Q: What does HSE06 give for Re on the Nb site in monoclinic aluminium niobate (C2/m) (site fraction 1/6)?
A: The unit-cell edge length a is 12.04 Å, the b is 3.779 Å, the cell parameter along the c axis is 6.433 Å, the ⟨d⟩ from the doped site to its 6 NNs is 1.967 Å and the relative change in mean atomic volume is -0.260 %.

Task: estimate the r2SCAN result for Se on the Si site in Mg₂SiO₄ (magnesium orthosilicate) (P-3m1) (site fraction 1/6).
Answer: unit-cell edge length a 5.954 Å, cell parameter along the c axis 4.837 Å, ⟨d⟩ from the doped site to its 4 NNs 1.872 Å and relative change in mean atomic volume 2.234 %

Q: What does r2SCAN give for P substituting for S in LiLuS2 (R-3m) (1 in 14)?
A: The unit-cell edge length a is 3.841 Å, the cell parameter along the c axis is 18.28 Å, the ⟨d⟩ from the doped site to its 6 NNs is 2.733 Å and the relative change in mean atomic volume is 0.368 %.

Task: estimate the r2SCAN+D3(BJ) result for O substituting for N in Al2NP (R3m) (1 in 7).
Answer: unit-cell edge length a 3.468 Å, cell parameter along the c axis 17.22 Å, ⟨d⟩ from the doped site to its 4 NNs 2.137 Å and relative change in mean atomic volume 1.007 %

Q: What does r2SCAN give for Hf on the Cu site in delafossite CuScO₂ (R-3m) (site fraction 1/7)?
A: The unit-cell edge length a is 3.218 Å, the cell parameter along the c axis is 17.30 Å, the ⟨d⟩ from the doped site to its 2 NNs is 2.000 Å and the relative change in mean atomic volume is 1.706 %.

Task: estimate the r2SCAN result for Ni2AgCuAl6 (P3m1).
Answer: unit-cell edge length a 4.124 Å, cell parameter along the c axis 10.00 Å, ρ 5.082 g/cm3, mean distance to the closest neighbouring atom 2.413 Å and minimum nearest-neighbour distance 2.348 Å

Task: estimate the r2SCAN result for Cu₆Au₅Ni (Cmmm).
Answer: unit-cell edge length a 3.904 Å, b 11.76 Å, cell parameter along the c axis 7.288 Å, ρ 14.14 g/cm3, mean distance to the closest neighbouring atom 2.617 Å and minimum nearest-neighbour distance 2.586 Å

Task: estimate the r2SCAN result for Al₃CuY₃Ge₂ (P31m).
Answer: unit-cell edge length a 7.012 Å and cell parameter along the c axis 4.150 Å

Q: What does r2SCAN give for Ir on the Co site in CoRuTaMg (F-43m) (site fraction 1/8)?
A: The unit-cell edge length a is 6.123 Å, the ⟨d⟩ from the doped site to its 8 NNs is 2.681 Å and the relative change in mean atomic volume is 0.894 %.

Task: estimate the r2SCAN result for Ni₅ZrB₂ (Immm).
Answer: unit-cell edge length a 3.387 Å, b 6.099 Å, cell parameter along the c axis 8.082 Å, ρ 8.082 g/cm3, mean distance to the closest neighbouring atom 2.098 Å and minimum nearest-neighbour distance 2.009 Å

Task: estimate the PBEsol result for HfRhCoGa (F-43m).
Answer: unit-cell edge length a 6.101 Å, ρ 11.99 g/cm3, mean distance to the closest neighbouring atom 2.642 Å and minimum nearest-neighbour distance 2.642 Å

Task: estimate the r2SCAN result for Nb₂HfB₄ (Immm).
Answer: unit-cell edge length a 3.162 Å, b 3.358 Å, cell parameter along the c axis 14.18 Å, ρ 8.993 g/cm3, mean distance to the closest neighbouring atom 2.095 Å and minimum nearest-neighbour distance 1.837 Å

Task: estimate the r2SCAN result for Si on the Ga site in ordered LaGa₀.₅Al₂.₅ (Amm2) (site fraction 1/4).
Answer: unit-cell edge length a 4.558 Å, b 6.671 Å, cell parameter along the c axis 11.64 Å, ⟨d⟩ from the doped site to its 6 NNs 2.713 Å and relative change in mean atomic volume -0.596 %

Q: What does PBEsol give for BiUTe (P4/nmm)?
A: The unit-cell edge length a is 4.350 Å and the cell parameter along the c axis is 8.917 Å.
As measured, it has a = 4.434, c = 9.157 Å (ZrSiS type).

Task: estimate the PBEsol result for GaMnVC (P-3m1).
Answer: unit-cell edge length a 2.883 Å and cell parameter along the c axis 12.49 Å

Task: estimate the r2SCAN+D3(BJ) result for Hf₃S₄Te₂ (P3m1).
Answer: unit-cell edge length a 3.730 Å and cell parameter along the c axis 18.68 Å

Task: estimate the r2SCAN result for Ag on the Mg site (next to 8 Mg and 6 Zn) in Zn₃Mg₄ (R-3) (site fraction 1/16).
Answer: unit-cell edge length a 12.29 Å, cell parameter along the c axis 5.702 Å, ⟨d⟩ from the doped site to its 14 NNs 3.026 Å and relative change in mean atomic volume -1.626 %

Q: What does HSE06 give for an atomically thin sheet of SnSSe?
A: The unit-cell edge length a is 6.478 Å, the b is 7.485 Å and the distance between the outermost atomic planes is 3.164 Å.

Task: estimate the r2SCAN result for ordered W₀.₈₇₅Mo₀.₁₂₅ (Im-3m).
Answer: unit-cell edge length a 6.333 Å

Task: estimate the r2SCAN+rVV10 result for Au on the Hf site in 1T-hafnium disulphide (site fraction 1/9).
Answer: unit-cell edge length a 3.617 Å, cell parameter along the c axis 5.893 Å, ⟨d⟩ from the doped site to its 6 NNs 2.533 Å and relative change in mean atomic volume -0.281 %

Q: What does r2SCAN give for As on the Te site (site 1 of 3) in ordered Cd₀.₅Hg₀.₅S₀.₂₅Te₀.₇₅ (Cm) (16.7% As doping)?
A: The unit-cell edge length a is 15.01 Å, the b is 4.448 Å, the cell parameter along the c axis is 7.714 Å, the ⟨d⟩ from the doped site to its 4 NNs is 2.585 Å and the relative change in mean atomic volume is -3.373 %.

Q: What does PBEsol give for Br substituting for S (site 3 of 5) in Pb3Zn2S5 (Cm) (1 in 15)?
A: The unit-cell edge length a is 6.859 Å, the b is 3.911 Å, the cell parameter along the c axis is 18.10 Å, the ⟨d⟩ from the doped site to its 3 NNs is 3.040 Å and the relative change in mean atomic volume is 1.101 %.

Q: What does PBEsol give for Mn on the Co site (next to 12 Co) in Co₂₁B₆Ge₂ (Fm-3m) (site fraction 1/21)?
A: The unit-cell edge length a is 10.28 Å, the ⟨d⟩ from the doped site to its 12 NNs is 2.444 Å and the relative change in mean atomic volume is -0.544 %.

Task: estimate the r2SCAN result for h-tungstic oxide (P6₃/mcm).
Answer: unit-cell edge length a 7.453 Å and cell parameter along the c axis 7.498 Å
In experiments on it, a = 7.324, c = 7.663 Å (powder X-ray diffraction).